DFT results

compound, space group, system, theory, volume per atom [Å³/atom], experimental value
ordered LiAl0.5Ga0.5I4, "C2, #5", -0.75% strain applied along the [001] axis, SevenNet-l3i5 (machine-learned potential), 44.4, -
Au3NbTe4, "P-43m, #215", -, LDA, 28.6, -
PdNiSn4, "P4/mmm, #123", under an applied pressure of 2 GPa, r²SCAN, 21.0, -
triclinic CaGe2O5, -, under biaxial strain of -2% in the (100) plane, rigid-ion Morse (force field), 11.5, unstrained CaGe2O5 (P-1): volume 11.35 Å³/atom (diffraction)
SnGe5, P3m1, at 3 GPa, r²SCAN, 23.8, -
HfMoSn2S8, "C2/m, #12", under biaxial strain of +0.75% in the (010) plane, optB88-vdW, 23.5, -
AuNiSn4, "P4/mmm, #123", -, PBEsol, 22.3, -
Au3CuAg2, "C2/m, #12", +3% strain applied along the [010] axis, PET-MAD-S 1.6 (machine-learned potential), 16.7, -
beta-GaS, P63/mmc, +2.25% uniaxial strain along [0001], r2SCAN+D3(BJ), 21.9, unstrained GaS (P63/mmc): volume 21.57 Å³/atom (diffraction)
CsRbOsO2F4, Cm, -, SevenNet-l3i5 (machine-learned potential), 18.9, -
Mg2YAg, "F-43m, #216", -, vdW-DF-C09, 21.5, -
MgHfIrZn, "F-43m, #216", -, PET-OMAD-S (machine-learned potential), 16.2, -
V3InC2, "P63/mmc, #194", -, r2SCAN+rVV10, 11.7, -
ordered CuIn0.2Al0.8, "P4/mmm, #123", -, r²SCAN, 13.8, -
Cr2AlB, P63/mmc, -, HSE06, 11.1, -
VW2N3, "P-62c, #190", -, r²SCAN, 9.7, -
Ta2ZrMoP4, "Pmm2, #25", -, MACE-MPA-0 (machine-learned potential), 15.6, -
BaTiP2S8, P-3, +1.5% biaxial strain in the (0001) plane, vdW-DF-C09, 21.4, -
Cu2ZnSnSe4 (copper zinc tin selenide), "I-42m, #121", -2.4% strain applied along the [110] axis, vdW-DF-C09, 23.5, unstrained Cu2ZnSnSe4 (I-42m): volume 22.93 Å³/atom (diffraction)
ScAuCo4, "F-43m, #216", -, SevenNet-l3i5 (machine-learned potential), 13.4, -
ordered Cd0.75Hg0.25S, "P-43m, #215", -, PBEsol, 24.9, -
rock-salt PbSe, Fm-3m, -3.6% uniaxial strain along [111], GFN1-xTB (tight binding), 25.8, unstrained PbSe (Fm-3m): volume 28.71 Å³/atom (diffraction)
HfRuNiSi2, "I-4m2, #119", -, PBEsol, 14.1, -
Ga2Al5As2Sb5, R3m, +1.2% uniaxial strain along [0001], PBEsol, 27.3, -
ordered Mg0.5Hg0.5Te, "R3m, #160", -, r²SCAN, 34.6, -
PtRh, "Pmmn, #59", -, r²SCAN, 14.5, -
Mg6SO3Se2, P1, at 6 GPa, PET-MAD-S 1.6 (machine-learned potential), 14.8, -
NaN3 (sodium azide), "I4/mcm, #140", -, PET-MAD-S 1.6 (machine-learned potential), 12.5, -
Rb2NaMgF6, "Fm-3m, #225", -, vdW-DF-cx, 15.8, -
Ga2BP3, "P3m1, #156", under biaxial strain of -1.5% in the (0001) plane, r²SCAN, 16.9, -
NaYIn2Br6, "R3, #146", -, PBEsol, 33.5, -
HfGeO4 (hafnium germanate), "Cmmm, #65", under an applied pressure of 20 GPa, r²SCAN, 10.2, HfGeO4 (I41/a) at ambient pressure: volume 10.34 Å³/atom (diffraction)